Calculated properties

[DFT-LDA] TaRu5Si4 (P4/mmm, No. 123): mean atomic volume = 12.7 Å3/atom
[DFT (PBEsol)] LiNa2VSe4 (I-42m, No. 121): formation energy from the elements = -0.81 eV per atom
[DFT (PBEsol)] MgTi3Ru4 (R-3m, No. 166), -1% biaxial strain in the (0001) plane: mean atomic volume = 14.0 Å3/atom
[DFT (PBEsol)] NbVO4 (Pmn2_1, No. 31): density of electronic states g(E) within roughly 0.4 eV on either side of the Fermi level = 0.503 states/eV per atom, spin polarisation in the vicinity of the Fermi level = 62.73 %, polycrystalline shear modulus in the Voigt-Reuss-Hill approximation = 45.87 GPa, Young's modulus (Voigt–Reuss–Hill average) = 118.1 GPa, highest spin moment of any atom = 1.402 μB, ν_H = 0.287
[DFT-LDA] SiGe2P4 (P2_1/m, No. 11) (remark: doubtful: it includes the strain energy of another functional's geometry): formation energy from the elements = 0.25 eV per atom
[HSE06 hybrid DFT] Pb2Sn2HgS5 (Cm, No. 8), +1.5% biaxial strain in the (001) plane, other dimensions held: m_e* = 0.33 m_0
[r2SCAN meta-GGA] Mg5RhAg (P4/mmm, No. 123): mean atomic volume = 19.6 Å3/atom
[r2SCAN meta-GGA] HfTaNb2Ni4Si8 (I4mm, No. 107), no spin (remark: doubtful: it includes the strain energy of another functional's geometry): total energy relative to the FM-initialised calculation = 31.65 meV per Ni atom
[PET-MAD-S 1.6 (machine-learned potential)] Y2Si2O7 (Fd-3m), +0.5% uniaxial strain along [110]: mean atomic volume = 10.1 Å3/atom; vs lab value: unstrained Y2Si2O7 (C2/m): volume = 12.92 Å³/atom (280 K, diffraction)
[PET-OMat-S (machine-learned potential)] WV2O6 (P42/mnm), +0.75% uniaxial strain along [100]: mean atomic volume = 11.3 Å3/atom; vs lab value: unstrained WV2O6 (P42/mnm): volume = 10.54 Å³/atom (diffraction)
[MACE-MPA-0 (machine-learned potential)] TaPt2Al5 (I4/mmm, No. 139), on the lattice of TaNi2Al5: polycrystalline shear modulus in the Voigt-Reuss-Hill approximation = 95.31 GPa, Young's modulus (Voigt–Reuss–Hill average) = 255.5 GPa, elastic stiffness coefficient c11 = 342.7 GPa, elastic stiffness coefficient c12 = 205.5 GPa, elastic stiffness coefficient c13 = 229.3 GPa, elastic stiffness coefficient c33 = 402.1 GPa
[LDA+U] Cd2Mn2SSe3 (P1, No. 1): total magnetic moment per atom = 0.00 Bohr magnetons per atom